At the DFT (PBEsol) level, caesium auride in Pm-3m shows a lattice parameter a of 4.173 Å, a theoretical density of 7.539 g/cm^3 and a mean nearest-neighbor separation of 3.614 Å. Experimentally, it has a = 4.262 Å (diffraction) and a density of 7.065 g/cm³ (CsCl type).
According to DFT (PBEsol), Sn2CSi5 in Cmm2 (uniaxial strain ε = -2% along [100]) has a lattice parameter a of 7.393 Å, a lattice parameter b of 7.763 Å, a c-axis lattice parameter of 5.595 Å, a theoretical density of 4.032 g/cm^3, a mean nearest-neighbor separation of 2.189 Å and a minimum distance from C to its nearest neighbors of 1.964 Å.
At the DFT-LDA level, Co3Cu2 in Immm (-0.8% uniaxial strain along [100]) shows a lattice parameter a of 2.415 Å, a lattice parameter b of 3.532 Å, a c-axis lattice parameter of 12.11 Å, a theoretical density of 9.765 g/cm^3, a mean nearest-neighbor separation of 2.408 Å and a minimum distance from Cu to its nearest neighbors of 2.406 Å.
At the PBE+D3(BJ) level, platinum(IV) sulfide in P-3m1 (ε_biax = -1% in the (0001) plane) shows a lattice parameter a of 3.543 Å, a c-axis lattice parameter of 4.751 Å, a theoretical density of 8.333 g/cm^3, a mean nearest-neighbor separation of 2.385 Å, a minimum distance from Pt to its nearest neighbors of 2.385 Å and a longest Pt bond length in the first coordination shell of 2.385 Å. Measurements on unstrained PtS2 (Cd(OH)2 type, P-3m1) find a = 3.543, c = 5.039 Å (293 K, X-ray powder diffraction). Measurements on unstrained PtS2 (hexagonal, P-3m1) find a density of 7.66 g/cm³ (powder).
At the DFT (PBE) level, In7GaP4As4 in Pmm2 (ε_biax = -0.8% in the (001) plane) shows a lattice parameter a of 8.433 Å, a lattice parameter b of 8.459 Å, a c-axis lattice parameter of 6.065 Å, a theoretical density of 4.978 g/cm^3, a mean nearest-neighbor separation of 2.552 Å and a minimum distance from As to its nearest neighbors of 2.503 Å.
According to DFT (PBEsol), lithium zinc orthophosphate in I-4 has a lattice parameter a of 4.726 Å, a c-axis lattice parameter of 7.420 Å, a theoretical density of 3.353 g/cm^3, a mean nearest-neighbor separation of 1.673 Å, a minimum distance from Li to its nearest neighbors of 1.987 Å and a longest Li bond length in the first coordination shell of 1.987 Å.
According to r2SCAN meta-GGA, WMoP2As2 in Cm has a lattice parameter a of 11.47 Å, a lattice parameter b of 3.230 Å, a c-axis lattice parameter of 5.163 Å, a theoretical density of 8.538 g/cm^3, a mean nearest-neighbor separation of 2.354 Å and a cell angle beta (conventional cell) of 90.59 deg.
At the DFT (PBE) level, PtPd2NiSi4 in Pm shows a lattice parameter a of 5.519 Å, a lattice parameter b of 3.503 Å, a c-axis lattice parameter of 5.985 Å, a theoretical density of 8.309 g/cm^3, a mean nearest-neighbor separation of 2.395 Å and a cell angle beta (conventional cell) of 90.27 deg.